Calculated properties

GeSb$_{2}$S$_{2}$Te$_{2}$ (Cm)
functional: PET-OMat-S (machine-learned potential)
remark: without LO-TO splitting
maximum zone-center phonon frequency (no LO-TO splitting): 310 cm⁻¹

parascandolaite (KMgF$_{3}$)
functional: PBEsol
remark: without LO-TO splitting
maximum zone-center phonon frequency (no LO-TO splitting): 462 cm⁻¹
experiment: highest zone-centre phonon = 456.7 cm⁻¹ (single crystal, infrared reflectivity at room temperature)

YScSi$_{2}$O$_{7}$ (C2), +1% uniaxial strain along [100]
functional: PBEsol
remark: without LO-TO splitting
maximum zone-center phonon frequency (no LO-TO splitting): 1036 cm⁻¹

ScPb$_{2}$TaO$_{6}$ (Pmm2)
functional: PBE
remark: without LO-TO splitting
maximum zone-center phonon frequency (no LO-TO splitting): 721 cm⁻¹
experiment: ScPb2TaO6 (Fm-3m): highest zone-centre phonon = 830 cm⁻¹ (Raman scattering)